MnNi₂Cu [I4/mmm, #139]; DFT (r2SCAN); volume: 11 Å³ per atom
Ta₃Mo [Imma, #74]; DFT (PBEsol); volume: 17 Å³ per atom
LuNiIn₂ [Cmcm, #63]; r2SCAN+rVV10; volume: 20 Å³ per atom
Zr₆NbRh₅ [Immm, #71]; DFT (PBEsol); volume: 17 Å³ per atom
Zn₆Te₅S [P31m, #157]; DFT (PBEsol); volume: 26 Å³ per atom
La2Y4Sn3N2 [I-4m2]; DFT (PBEsol); volume: 26 Å³ per atom
SnZn₂HgS₄ [P-42m, #111]; rev-vdW-DF2; volume: 24 Å³ per atom
ordered Ga₂P₀.₅Sb₀.₅Bi [P-42m, #111]; rSCAN; volume: 28 Å³ per atom
Mg₃TiRh₄ [P4/mmm, #123]; DFT (PBEsol); volume: 14 Å³ per atom
Ba₂SmCu₃O₆ [P4/mmm, #123]; SevenNet-l3i5 (machine-learned potential); volume: 15 Å³ per atom
HfTi₃Mn₃Ir [Pmmm, #47]; DFT (PBEsol); volume: 14 Å³ per atom
Zr3O [P6322]; DFT (r2SCAN); volume: 18 Å³ per atom; vs experiment: Zr3O (R-3c): volume = 17.83 Å³/atom (diffraction)
Hf₅N₄ [R-3m, #166]; DFT (PBEsol); volume: 13 Å³ per atom
SnPt₂O₆ [C2/m, #12]; SevenNet-l3i5+D3(BJ) (machine-learned potential); volume: 13 Å³ per atom
MgAgBi [P4/nmm]; DFT (r2SCAN); volume: 24 Å³ per atom
CeCo₂Ge₂ [I4/mmm, #139]; DFT (PBEsol); volume: 16 Å³ per atom
CaSrZnBi2 [Cmc21]; hybrid DFT (HSE06); volume: 33 Å³ per atom
Ca2GaGeAs [P21/m]; PET-OMAD-S (machine-learned potential); volume: 25 Å³ per atom
Ta₂Ru [Fmmm, #69]; optB86b-vdW; volume: 16 Å³ per atom
Cd₂ZnS₂Te [P3m1, #156]; DFT (PBEsol); volume: 26 Å³ per atom
In2S3 [Cmc21]; HSE06+D3; volume: 24 Å³ per atom; vs experiment: In2S3 (R-3c): volume = 21.83 Å³/atom (diffraction)
Ga₂Al₂NP₃ [Cm, #8]; DFT (r2SCAN); volume: 18 Å³ per atom
WMo3 [Fm-3m]; MACE-MPA-0 (machine-learned potential); volume: 16 Å³ per atom
HfCo₂BSi [I4mm, #107]; DFT (PBEsol) (remark: doubtful: it relaxed to a cell whose proportions differ from the given one's by over 8%); volume: 11 Å³ per atom